First-principles data

[SevenNet-0 (machine-learned potential)] Ir2RhNiAl4 (space group P4mm, No. 99), +2.25% biaxial strain in the (001) plane: energy relative to the unstrained cell = 8.107 meV/atom, mean in-plane stress, positive in tension = 4.605 GPa
[LDA] Li3BiSe3 (space group R3c, No. 161): hole mass (harmonic mean over directions) = 0.700 m_e
[r²SCAN+D4] BiSbSe3 (space group Pnma): volume = 28 Å³ per atom
[WC] rock-salt RbBr (space group Fm-3m, No. 225): volume = 40 Å³ per atom; vs measured: volume = 40.65 Å³/atom (diffraction)
[LDA (VWN)] InCd3 (space group Pm-3m): density of states within about 0.2 eV of the Fermi level = 0.339 states/eV per atom, mean Fermi velocity = 14.39 10⁵ m/s
[r2SCAN] PbSnSe2 (space group R-3m, No. 166): formation energy = -0.5 eV per atom
[PBEsol] TiNbO4 (space group I-4m2, No. 119), -0.8% biaxial strain in the (001) plane: density of states within about 0.2 eV of the Fermi level = 0.619 states/eV per atom, spin polarisation near the Fermi level = 70.36 %, largest spin moment on one atom = 0.349 μB
[PET-OMAD-S (machine-learned potential)] HfNbN2 (space group I41/amd, No. 141): volume = 11 Å³ per atom
[PBEsol] cubic Laves phase ZrMo2: density of states within about 0.2 eV of the Fermi level = 0.556 states/eV per atom, shear modulus (Hill average) = 59.88 GPa, Young's modulus (Hill average) = 163.6 GPa, elastic constant C11 = 271.1 GPa, elastic constant C12 = 168.5 GPa, elastic constant C44 = 66.41 GPa; vs measured: shear modulus = 66.1 GPa (longitudinal and transverse sound velocities)
[PBE] In (space group I41/amd): density of states within about 0.2 eV of the Fermi level = 0.551 states/eV per atom, mean Fermi velocity = 12.60 10⁵ m/s
[PET-OMat-S (machine-learned potential)] LaMnCo (space group Imma), +1.5% biaxial strain in the (001) plane: volume = 18 Å³ per atom
[MACE-MPA-0 (machine-learned potential)] Fe5Co3B4 (space group Cm, No. 8): shear modulus (Hill average) = 145.2 GPa, Young's modulus (Hill average) = 362.2 GPa, Poisson's ratio (Hill average) = 0.247, longitudinal speed of sound in a polycrystal = 7.447 km/s, transverse speed of sound in a polycrystal = 4.316 km/s, elastic Debye temperature = 689.1 K
[PBEsol] ordered Ta0.5Nb0.5C (space group P4/mmm, No. 123), +1% biaxial strain in the (110) plane: calculated band gap = 0.0 eV
[r²SCAN+D3(BJ)] AgBiF4 (space group R-3m, No. 166), on the lattice of NaBiF4: electron effective mass = 0.78 electron masses
[HSE06@PBE] CdI2, nanosheet: ionization energy = 7.0 eV
[r²SCANh] ordered Sn0.2Ge0.4Si0.4 (space group R3m, No. 160), at 2 GPa: calculated smallest direct gap = 0.617 eV
[GLLB-SC] WMoTe4, sheet: calculated band gap = 1.4 eV
[PBE] Ho2Ni12As7 (space group P-6, No. 174) (remark: 4f levels left out): calculated gap between filled and empty bands at the mesh's k-points, which can be wider than the band gap (0 if under 0.1 eV) = 0.00 eV
[LDA] hP12-WB2 (space group P63/mmc, No. 194), -0.8% biaxial strain in the (10-10) plane: volume = 9 Å³ per atom; vs measured: unstrained WB2 (P63/mmc): volume = 8.91 Å³/atom (diffraction)
[GFN1-xTB (tight binding)] GeSi2 (space group Cm), -2% uniaxial strain along [100]: volume = 23 Å³ per atom
[PBEsol] B1 ScN (remark: without LO-TO splitting): highest zone-center phonon = 304 cm⁻¹; vs measured: ScN (Fm-3m): highest zone-centre phonon = 340.7 cm⁻¹ (film, spectroscopic ellipsometry)
[EAM (force field)] TiW (space group Cmmm), +1.2% uniaxial strain along [001]: lowest optical phonon at the zone centre (negative if imaginary) = 93.29 cm⁻¹
[PBE] ScNbO4 (space group Cmmm), +1.2% biaxial strain in the (010) plane: lattice constant a = 6.774 Å, lattice constant b = 6.867 Å, lattice constant c = 3.166 Å, density = 4.552 g/cm³, mean distance to the nearest neighbour = 2.020 Å, shortest distance from Nb to its first shell of neighbours = 1.978 Å
[MACE-MPA-0 (machine-learned potential)] Ba3P (space group P63/mcm), at 4 GPa: volume = 41 Å³ per atom
[AM05] AuAg3In3Ga (space group Amm2, No. 38) (remark: without LO-TO splitting): highest zone-center phonon = 174 cm⁻¹
[PET-OMAD-S (machine-learned potential)] Ag2CuSn (space group Pmm2, No. 25): volume = 17 Å³ per atom
[CHGNet 0.3.0 (machine-learned potential)] ordered ZnSe0.5S0.5 (space group P-4m2, No. 115), +1% biaxial strain in the (001) plane (remark: without LO-TO splitting): highest zone-center phonon = 236 cm⁻¹
[PBE] TiNb3Ru4 (space group Cmmm), +2% uniaxial strain along [100]: density of states within about 0.2 eV of the Fermi level = 1.031 states/eV per atom, energy relative to the unstrained cell = 3.836 meV/atom, uniaxial stress, positive in tension = 4.249 GPa
[MACE-MPA-0+D3(BJ) (machine-learned potential)] Yb2SO (space group P4/mmm, No. 123), -1% biaxial strain in the (001) plane: energy relative to the unstrained cell = 3.062 meV/atom, mean in-plane stress, positive in tension = -2.861 GPa
[PBEsol] CaMn4O8 (space group R-3m), +1% biaxial strain in the (0001) plane: volume = 12 Å³ per atom
[r2SCAN] Ge3As4 (space group P63/m, No. 176) (remark: doubtful): density of states within about 0.4 eV of the Fermi level = 0.224 states/eV per atom
[r2SCAN] PdFe3 (space group C2/m, No. 12) (remark: not the ground state): density of states within about 0.4 eV of the Fermi level = 1.030 states/eV per atom, largest spin moment on one atom = 2.921 μB